## monoclinic BiSbBr2 (C2/m, monoclinic)
r²SCAN+rVV10, averaged at 300 K results
⟨m_h*⟩: 0.44 m0

## tetragonal Al4Ni2Li (I4_1/amd, tetragonal)
r2SCAN results
electrical resistivity at 300 K: 6.8 μΩ cm

## monoclinic Sb2O5C (Pc, monoclinic)
r2SCAN results
average volume per atom: 13.7 Å^3/atom

## tetragonal lanthanum aluminum germanide (I4_1md, tetragonal)
r²SCAN+rVV10 results
average volume per atom: 23.3 Å^3/atom
experiment: volume 23.23 Å³/atom (diffraction)

## orthorhombic Rh3YSi2 (Imma, orthorhombic)
r²SCAN+rVV10 results
current spin polarisation (positive for majority spin): 0.0 %
rms group velocity of electrons at the Fermi energy: 5.33 10⁵ m/s
lowest Drude plasma frequency in any crystal direction: 1.89 eV
ρλ product: 38.2 10⁻¹⁶ Ω m²
ρλ figure of merit along the optimum axis: 22.2 10⁻¹⁶ Ω m²
ρλ along the worst axis: 61.0 10⁻¹⁶ Ω m²

## triclinic SrS4O13 (P1, triclinic)
a learned potential, on a structure that the potential relaxed and DFT didn't results
equilibrium volume V_0 from ML force field relaxation only (no DFT relaxation): 14.45 Å^3/atom
ΔE_f with both energy and relaxation from an ML potential instead of DFT: -1.671 eV per atom
MLIP energy above competing phases (MLIP-relaxed structure, no DFT relaxation): 32 meV atom⁻¹

## hexagonal AlSc3Li3Ge2 (P-62m, hexagonal)
linear response in PBEsol results
electron-phonon coupling constant: 0.17

## monoclinic Sr2Sb2O2S3 (C2/c, monoclinic)
r²SCAN+rVV10 results
computed Kane parameter E_p for the transition across the lowest direct bandgap: 0.58 eV

## cubic GaSrLiH6 (F-43m, cubic)
r²SCAN+rVV10 results
magnetic moment: 0.00 μB per atom

## orthorhombic PdY5Te4 (Cmcm, orthorhombic)
r2SCAN results
hyperbolic window width ΔE: 0.00 eV
chroma C*: 7
L*: 58
a* (CIE 1976 L*a*b*): 7
CIE 1976 colour parameter b*: 2
plasma energy (minimum over polarisation directions): 1.22 eV

## tetragonal OsV5Si2 (P-4m2, tetragonal)
r2SCAN results
E_f: -0.62 eV per atom

## tetragonal Ir2CaSi2 (I4/mmm, tetragonal), wavelength: 800, thickness: 10
PBEsol, from the optical spectrum results
intraband plasma energy ħω_p: 4.50 eV

## cubic Tl4Pt (Im-3m, cubic)
PBEsol results
E_f: 0.12 eV per atom

## trigonal Ag3K2BH4 (P3m1, trigonal)
r2SCAN results
average volume per atom: 18.9 Å^3/atom

## monoclinic YCCl (C2/m, monoclinic)
r²SCAN+rVV10 results
current spin polarisation (positive for majority spin): 0.0 %
rms group velocity of electrons at the Fermi energy: 7.13 10⁵ m/s
lowest Drude plasma frequency in any crystal direction: 0.17 eV
ρλ product: 24.0 10⁻¹⁶ Ω m²
ρλ figure of merit along the optimum axis: 12.8 10⁻¹⁶ Ω m²
largest principal value of the plasma frequency tensor: 5.52 eV

## La2MgZrO6 (P21/c)
r2SCAN results
ε_inf: 4.46
frequency of the softest optical mode at the Brillouin-zone center: 86 cm-1
maximum phonon frequency ω_max at Γ (with NAC): 752 cm-1
mean infrared-active phonon frequency: 154 cm-1

## Mg5ScAl7Si5N18 (P1)
r²SCAN, of the electrons alone, at long wavelengths results
refractive index: 2.074
refractive index anisotropy (Δn): 0.042

## Hf6Be23 (Fm-3m)
a learned potential, harmonic, on a structure that the potential relaxed and DFT didn't results
minimum optical mode frequency at Γ from a machine-learning force field (MLFF, imaginary modes negative): 57 cm-1
highest zone-centre mode wavenumber from an ML force field neglecting LO/TO splitting: 633 cm-1
lowest cell-doubling zone-boundary phonon frequency (MLIP, imaginary modes shown as negative): 35 cm-1
most negative phonon frequency (MLIP, 0 if no imaginary modes): 0 cm-1
MLIP maximum phonon frequency: 640 cm-1
average phonon frequency from a machine-learning interatomic potential: 403 cm-1

## ScBO3 (Cmc21)
r2SCAN results
magnetic moment: 0.00 μB per atom

## orthorhombic indium telluride chloride (Pnnm, orthorhombic)
r²SCAN+rVV10 results
remark: without LO-TO splitting
top zone-centre optical mode: 314 cm-1

## LiAl2 (P4/nmm)
PBEsol results
average volume per atom: 17.9 Å^3/atom

## Sc(CN2)F (Pmmm)
r2SCAN results
E_f: -1.75 eV per atom

## InBi (P4/nmm)
PBEsol results
computed VBM–CBM gap: 0.00 eV

## monoclinic LuRb2Si4O10F (P2_1/m, monoclinic)
r2SCAN results
direction-averaged CLTE at 300 K (full QHA with r2SCAN): 10.4 ppm/°C
fraction of the positive contribution to thermal expansion canceled by modes with negative Grüneisen parameters at 300 K (r2SCAN): 0.0 %
absolute deviation of the average CLTE at 300 K from 17 × 10⁻⁶/K, calculated with r²SCAN: 7.1 ppm/°C

## orthorhombic MoTi2B4 (Imm2, orthorhombic)
r2SCAN results
average volume per atom: 9.5 Å^3/atom

## orthorhombic Pd4CsP2 (Cmmm, orthorhombic)
PBE results
lowest Drude plasma frequency in any crystal direction: 1.03 eV
largest principal value of the plasma frequency tensor: 4.07 eV
rms group velocity of electrons at the Fermi energy: 3.67 10⁵ m/s
ρλ product: 21.2 10⁻¹⁶ Ω m²
ρλ figure of merit along the optimum axis: 12.2 10⁻¹⁶ Ω m²
ρλ along the worst axis: 174.9 10⁻¹⁶ Ω m²

## orthorhombic calcium hafnium sulfide (Cmcm, orthorhombic)
r²SCAN+rVV10 results
E_f: -2.06 eV per atom

## rhombohedral ZrInS2 (R-3m, rhombohedral)
r2SCAN results
theoretical density: 4.68 g/cc
energy above the lowest-energy combination of other phases: 57 meV atom⁻¹
atomization energy per atom: 4.79 eV per atom
Fermi-level density of states: 0.50 per eV per atom

## AgAlTe2 (I-42d), temperature: 300
Boltzmann equation in r²SCAN results
isotropic average of the lattice thermal conductivity at 300 K at the r2SCAN level: 1.61 W/m-K

## tetragonal InPd2Ti2 (P4/mbm, tetragonal)
r²SCAN, from the optical spectrum results
intraband plasma energy ħω_p: 3.61 eV

## trigonal Nb3TeCl7 (P-3m1, trigonal)
r²SCAN+rVV10 with independent particles and HSE06's gap results
high-frequency dielectric constant ε_∞ in the independent-particle approximation: 6.65
variation of the optical absorption onset with polarisation: 0.09 eV
photovoltaic efficiency limit for an absorber thickness of 500 nm: 23.6 %
absorption coefficient at 589 nm: 0.24 per μm

## orthorhombic ScLaSrO4 (Cmc2_1, orthorhombic)
r2SCAN results
magnetic moment: 0.00 μB per atom